DFT results

According to r²SCAN, ZnPt₂Mg₃Si₂ in P3m1 has a formation energy of -0.61 eV/atom.
According to PET-OMat-S (machine-learned potential), SnCdPb₂Se₄ in R3̄m has a lowest optical phonon at the zone centre (negative if imaginary) of 31.93 cm⁻¹.
At the r²SCAN level, In₄NPAs₂ in R3m (uniaxially strained by +2% along [11̄00]) shows a mean transverse strain of -0.623 %.
According to SG4, Cd₅SSe₃Te in Imm2 has a volume of 28.6 Å³/atom.
At the PBEsol level, Sn₂Si₃C₄Ge in R3m (under 4.5 GPa pressure) shows a lowest optical phonon at the zone centre (negative if imaginary) of 62.41 cm⁻¹.
At the PBEsol level, Ta₆Ge₂P in P6̄2m shows an elastic constant C33 of 313.2 GPa, an elastic constant C44 of 117.2 GPa, a Poisson's ratio (Hill average) of 0.321, a longitudinal speed of sound in a polycrystal of 4.853 km/s, a transverse speed of sound in a polycrystal of 2.491 km/s and an elastic Debye temperature of 329.1 K.
According to PET-OMat-S (machine-learned potential), ordered Sc₀.₇₅In₀.₂₅N in Pm3̄m (under 3 GPa pressure) has a volume of 11.8 Å³/atom.
At the PBEsol level, ordered Ta₂W₀.₅Mo₀.₅ in P4/mmm shows a lowest optical phonon at the zone centre (negative if imaginary) of 47.55 cm⁻¹.
At the r²SCAN level, La2SbSe in R-3m shows a volume of 31.8 Å³/atom.
At the r²SCAN level, SrAg₂GeCl₆ in R3 shows a static dielectric constant of 16.5.
According to MS0, Mg2Sc3Ag in P4/mmm has a formation energy of -0.18 eV/atom.
At the SevenNet-l3i5+D3(BJ) (machine-learned potential) level, OsCs₂O₂F₄ in C2/m shows a volume of 19.1 Å³/atom.
According to r²SCAN, Al₃ZnSc₂ in R3̄m has a formation energy of -0.52 eV/atom.
At the r²SCAN level, SrZn2F6 in P-31m (+2% uniaxial strain along [1-100]) shows an energy relative to the unstrained cell of 1.028 meV/atom and a uniaxial stress, positive in tension of 1.176 GPa.
According to RS-DDH, SnBaN₂ in I4̄2d has a theoretical smallest direct gap of 2.639 eV.
According to HSE06, Al₃NiNb₂ in R3̄m has a density of states within about 0.2 eV of the Fermi level of 0.388 states/eV per atom, a shear modulus (Hill average) of 119.4 GPa, a Young's modulus (Hill average) of 290.5 GPa, an elastic constant C11 of 323.9 GPa, an elastic constant C12 of 73.60 GPa and an elastic constant C13 of 99.56 GPa.
At the PBEsol level, HfTiCu in P4/nmm shows a lowest optical phonon at the zone centre (negative if imaginary) of 77.58 cm⁻¹.
At the HSE06 level, SnSe₂O₆ in P2₁/c ((100) plane strained biaxially by -2.4%) shows a lattice constant a of 4.847 Å, a lattice constant b of 8.373 Å, a lattice constant c of 7.016 Å, a density of 4.624 g/cm³, a mean distance to the nearest neighbour of 1.730 Å and a shortest distance from O to its first shell of neighbours of 1.684 Å. Experiment gives SnSe2O6 (P21/c) a = 4.784, b = 8.529, c = 6.943 Å (single crystal, single-crystal X-ray diffraction, on the paper's own axes). Experiment gives unstrained SnSe2O6 (β, monoclinic, P21/c) a density of 4.68 g/cm³ (single crystal, calculated from X-ray cell).
According to PBEsol, RuNbSb half-Heusler ((001) plane strained biaxially by -1.2%) has a volume of 18.9 Å³/atom.
At the r²SCAN level, GaZnIrSr in R3m shows a volume of 22.5 Å³/atom.
According to WC, FeCrTi₂ in Fm3̄m has a net magnetic moment of 0.40 μB/atom.
At the HSE06 level, ordered Cd₀.₂Zn₀.₈O in C2/m shows a density of 7.221 g/cm³, a mean distance to the nearest neighbour of 2.112 Å, a lattice constant a of 10.23 Å, a lattice constant b of 3.072 Å, a lattice constant c of 7.613 Å and a β of the conventional cell of 119.2 °.
At the SevenNet-l3i5 (machine-learned potential) level, Sr2Mn2OSe2F2 in I4/mmm (remark: without LO-TO splitting) shows a highest zone-center phonon frequency of 434 cm-1.
According to PBEsol, Y₂Sc₃N₅ in I4/mmm has a volume of 12.5 Å³/atom.
According to PBEsol, PdCsO₆Br in P312 has a volume of 16.3 Å³/atom.
At the HSE06 level, Ge5C in P-6m2 (on the lattice of Si5C) shows a theoretical band gap of 0.00 eV.
According to r²SCAN, Si in P21/m (remark: without LO-TO splitting) has a highest zone-center phonon frequency of 555 cm-1. In the lab, Si (Fd-3m) shows a highest zone-centre phonon of 520 cm⁻¹ (Raman scattering).
At the rVV10 level, GaInS₃ in Cmc2₁ ((010) plane strained biaxially by +1.5%) shows a volume of 23.5 Å³/atom.
At the HSE06 level, Ba2PtO4 in Pbam shows a formation energy of -1.74 eV/atom.
According to LDA, MgCdO2 in R-3m (-1% biaxial strain in the (0001) plane) has an energy relative to the unstrained cell of 2.094 meV/atom and a mean in-plane stress, positive in tension of -3.123 GPa.
At the PBEsol level, Pt₅Rh in Cmmm ((010) plane strained biaxially by +1.5%) (remark: without LO-TO splitting) shows a highest zone-center phonon frequency of 197 cm-1.
According to MACE-MPA-0 (machine-learned potential), LaNiN in P42/mmc has a volume of 16.6 Å³/atom.